Crystal & Space group & Case & expt. & Method & Remark & Result \\
\hline
Ta-Co compound TaCo & R$\bar{3}$m, #166 & - & - & DFT-PBEsol & - & atomic volume 14.3 Å³ per atom \\
Bi$_2$SO$_5$ & P1, #1 & at p = 7.5 GPa & - & DFT-r2SCAN & - & electron effective mass m* 0.53 m_e \\
Sr$_2$LuAsO$_6$ & C2/m, #12 & - & - & DFT (LDA) & doubtful: it includes the strain energy of another functional's geometry & formation energy per atom -2.96 eV atom⁻¹ \\
tin oxide (SnO) & P6$_3$mc, #186 & - & SnO (P4/nmm): smallest direct gap 2.27 eV & DD-r2SCANH & - & calculated E$_g$^dir 2.560 eV \\
Pd-Pt-Fe compound Pd$_3$Pt$_2$Fe$_3$ & R$\bar{3}$m, #166 & - & - & DFT-r2SCAN & not the ground state & mean density of states in a window of roughly ±0.2 eV centred on E$_F$ 0.610 states/eV per atom; spin polarization around the Fermi energy -55.32 %; highest spin moment of any atom 3.345 μB \\
W-Pt compound WPt$_5$ & P4/mmm, #123 & at p = 4 GPa & - & DFT-PBEsol & - & mean density of states in a window of roughly ±0.2 eV centred on E$_F$ 1.175 states/eV per atom \\
CaZnSSe & P6$_3$mc, #186 & - & - & DFT-HSE06 & - & calculated bandgap 2.59 eV \\
Li6UO6 & R-3m & +1% biaxial strain in the (0001) plane & - & DFT-HSE06 & doubtful & hole effective mass (harmonic mean over directions) 2.531 m_e \\
Si$_2$C$_3$ & Imma, #74 & biaxially strained by +2.4% in the (010) plane, cell otherwise fixed & - & r2SCAN+D3(BJ) & - & average nearest-neighbor distance ⟨d$_{NN}$⟩ 1.681 angstrom; shortest center-to-vertex distance in the C coordination polyhedron 1.481 angstrom; longest C–neighbour distance in the first coordination sphere 1.545 angstrom \\
Cd3Zn3S2Te4 & P3m1 & - & - & PET-OMat-S (machine-learned potential) & - & Voigt–Reuss–Hill shear modulus 16.87 GPa; polycrystalline Young's modulus (Hill) 44.69 GPa; C$_{11}$ 62.23 GPa; C$_{12}$ 33.15 GPa; C$_{13}$ 27.22 GPa; C$_{33}$ 83.60 GPa \\
stannite-type Cu$_2$HgGeS$_4$ & - & (110) biaxial strain, ε = -1% & unstrained Cu2HgGeS4 (tetragonal, low-temperature modification, I-42m): density 5.5339 g/cm³ (X-ray density); unstrained Cu2HgGeS4 (I-42m): a = 5.49 Å & DFT-HSE06 & - & cell parameter a 5.512 angstrom; c-axis length 10.49 angstrom; ρ$_{calc}$ 5.506 g/cm^3; average nearest-neighbor distance ⟨d$_{NN}$⟩ 2.294 angstrom; shortest center-to-vertex distance in the Hg coordination polyhedron 2.548 angstrom; longest Hg–neighbour distance in the first coordination sphere 2.558 angstrom \\
calcium cobalt copper nitride (Ca$_2$CoCuN$_2$) & Pmmm, #47 & - & - & DFT-PBEsol & - & mean density of states in a window of roughly ±0.4 eV centred on E$_F$ 0.439 states/eV per atom; highest spin moment of any atom 0.848 μB \\